AM05 run on L12 NiPt3 (Pm-3m) finished: elastic constant C44 = 127.8 GPa, largest spin moment on one atom = 0.702 μB, Poisson's ratio (Hill average) = 0.332, longitudinal speed of sound in a polycrystal = 4.619 km/s, transverse speed of sound in a polycrystal = 2.314 km/s, elastic Debye temperature = 321.6 K
PBE run on AuCuSb2 (P-3m1, trigonal) finished: energy of formation = -0.03 eV/atom
PBEsol run on Hf2Ta3C5 (R-3m, rhombohedral), uniaxial [1-100] strain of +1% finished: theoretical band gap = 0.00 eV
LDA run on Zn2HfSnO6 (R3, rhombohedral) (remark: doubtful: it includes the strain energy of another functional's geometry) finished: energy of formation = -2.37 eV/atom
MACE-MPA-0 (machine-learned potential) run on CaZnHf2O6 (P4/mmm, tetragonal) finished: lowest optical phonon at the zone centre (negative if imaginary) = -170.7 cm⁻¹
LAK run on Nb4C3N (Pmm2, orthorhombic) (remark: doubtful: it includes the strain energy of another functional's geometry) finished: energy relative to the Fmm2 order = -0.930 meV/atom
GFN1-xTB (tight binding) run on InGa3As4 (P-4m2, tetragonal) finished: volume = 24.4 Å³/atom
MACE-MPA-0 (machine-learned potential) run on TaNbP2 (Imm2, orthorhombic), uniaxial [010] strain of -0.5% finished: lowest optical phonon at the zone centre (negative if imaginary) = 122.3 cm⁻¹
HSE06@PBE run on Ge2S3Se, sheet (remark: doubtful) finished: ionization energy = 6.34 eV
PBEsol run on Ba2ZrTiO6 (P4/mmm, tetragonal) finished: lattice constant a = 4.106 Å, lattice constant c = 8.141 Å, density = 6.169 g/cm³, mean distance to the nearest neighbour = 2.175 Å, shortest distance from Ba to its first shell of neighbours = 2.832 Å, longest distance from Ba to its first shell of neighbours = 2.951 Å
AM05 run on body-centered cubic Au finished: volume = 17.0 Å³/atom; vs observed: Au (Fm-3m): volume = 16.96 Å³/atom (diffraction)
LDA run on Mg3Zn2O5 (R-3m, rhombohedral) finished: hole mass (harmonic mean over directions) = 1.165 m_e
r2SCAN run on Ni4PbMn3O12 (Im-3, cubic) finished: largest spin moment on one atom = 3.740 μB
PBEsol run on VNiCu (Imm2, orthorhombic) finished: volume = 11.4 Å³/atom
GLLB-SC run on PtSe2, sheet, +2.4% uniaxial strain in its plane, at right angles to a shortest lattice vector, other dimensions held (remark: doubtful) finished: hole mass (harmonic mean over directions) = 1.475 m_e
LDA run on Zr2S3Se (P3m1, trigonal) finished: hole mass (harmonic mean over directions) = 0.279 m_e
SevenNet-0 (machine-learned potential) run on SnCdF4 (R-3m, rhombohedral) finished: energy of formation = -2.18 eV/atom
LDA run on MgCdZn2O4 (P3m1, trigonal), uniaxial [11-20] strain of +2% finished: mean electron mass = 0.15 m_e
PBEsol run on SrPbO2 (Pma2, orthorhombic) finished: hole mass (harmonic mean over directions) = 0.290 m_e
BLYP run on WO3 (P-421m, tetragonal), -1.2% (001) biaxial strain (remark: doubtful) finished: mean electron mass = 0.29 m_e; vs observed: unstrained WO3 (P21/c): electron mass = 0.9 m_e (298 K, approximate value)
SevenNet-l3i5 (machine-learned potential) run on AcH2 (Fm-3m), -0.75% uniaxial strain along [111] finished: lowest optical phonon at the zone centre (negative if imaginary) = 705.1 cm⁻¹
revPBE run on MnCoPtCu (Pmmm) (remark: doubtful) finished: mean Fermi velocity = 2.859 10⁵ m/s
r2SCAN run on MoReSe4 (P-6m2, hexagonal) finished: density of states at the Fermi level = 0.439 states/eV per atom, spin polarisation near the Fermi level = 96.82 %, largest spin moment on one atom = 0.789 μB
PET-MAD-S 1.6+D3(BJ) (machine-learned potential) run on Al4As3Sb (Amm2, orthorhombic) finished: energy of formation = -0.47 eV/atom